Simulation summary

crystal; symmetry; system; theory; remark; result; measured
Cs2SN2; R-3m; -; AM05; -; conduction-band effective mass 1.18 m₀; -
In2Al4P5As; P3m1; -; TASK; -; calculated direct band gap 2.810 eV; -
Al7P2As3Sb2; R3m; +1.5% biaxial strain in the (10-10) plane; PBEsol; without LO-TO splitting; top zone-centre optical mode 427 cm^-1; -
Fe2Pd4CuPt; Cmmm; at 12 GPa; AM05; -; "electronic density of states near the Fermi level (within about 0.2 eV) 0.699 states/eV per atom; spin polarization near EF -36.90 %; maximum local spin moment 3.136 μB"; -
BaLa2ZrO6; R3; -; r2SCAN; -; ε(0) 20; -
BaAgSi6; P4/mmm; on the lattice of BaAgGa6; HSE06; doubtful; electronic density of states near the Fermi level (within about 0.2 eV) 0.323 states/eV per atom; -
TiLi2; P6/mmm; -; PBEsol; -; "electronic density of states near the Fermi level (within about 0.2 eV) 0.897 states/eV per atom; avg. Fermi velocity vF 3.305 10⁵ m/s; G_Hill 18.95 GPa; VRH-averaged elastic modulus E 48.68 GPa; stiffness matrix element C11 63.75 GPa; stiffness matrix element C12 26.32 GPa"; -
LiScCu4; F-43m; -; LAK; -; electronic density of states near the Fermi level (within about 0.2 eV) 0.624 states/eV per atom; -
CuAlCOCl4; P-1; -1% uniaxial strain along [100]; rVV10; -; average volume per atom 23 Å^3/atom; unstrained CuAlCOCl4 (P-1): volume 24.41 Å³/atom (298 K, diffraction)
inverse perovskite Ti3InN; -; -1% biaxial strain in the (001) plane; rVV10; -; "energy relative to the unstrained structure -1.412 meV atom⁻¹; average of the two in-plane principal stresses (tension taken as positive) 0.115 GPa"; -
Al4N3P; P-43m; +0.75% biaxial strain in the (001) plane; MS0; -; average volume per atom 13 Å^3/atom; -
VIr7; Fm-3m; -; LDA; -; electronic density of states near the Fermi level (within about 0.2 eV) 0.739 states/eV per atom; -
Hf2TiRh; P4/mmm; on the lattice of Hf2MnRh; WC; -; calculated band-gap energy 0.0 eV; -
MgGa2O4; Cmcm; -; MACE-MPA-0+D3(BJ) (machine-learned potential); -; average volume per atom 9 Å^3/atom; -
ZrPdGeSi; Pmn2_1; -; vdW-DF-cx; -; electronic density of states near the Fermi level (within about 0.2 eV) 0.240 states/eV per atom; -
CuSbSe; Pmn2_1; -; LDA; -; average volume per atom 20 Å^3/atom; -